zinc-blende InP (F-43m), -3% uniaxial strain along [001] / DFT-PBEsol / Hill-averaged Poisson ratio 0.300 / isotropic aggregate VP 4.824 km s⁻¹ / transverse sound velocity vt of the polycrystalline aggregate 2.577 km s⁻¹ / θD from elastic constants 292.6 K; vs experimental value: unstrained InP (F-43m): Poisson's ratio = 0.292 (isotropic average of measured elastic constants); unstrained InP (cubic, F-43m): Debye temperature = 420 K (300 K); unstrained InP (zincblende, F-43m): longitudinal speed of sound = 5.13 km/s (300 K), transverse speed of sound = 3.1 km/s (300 K)
rock-salt LiH / DFT-PBEsol / Hill-averaged Poisson ratio 0.070 / isotropic aggregate VP 10.75 km s⁻¹ / transverse sound velocity vt of the polycrystalline aggregate 7.312 km s⁻¹ / θD from elastic constants 1192 K; vs experimental value: Poisson's ratio = 0.106 (isotropic average of measured elastic constants), longitudinal speed of sound = 10.15 km/s (polycrystal, 298 K, 7Li isotope, Voigt average of single-crystal constants, ultrasound), transverse speed of sound = 6.75 km/s (polycrystal, 298 K, 7Li isotope, ultrasound), Debye temperature = 953 K (0 to 300 K, calorimetric, 7Li isotope, average over 0-300 K)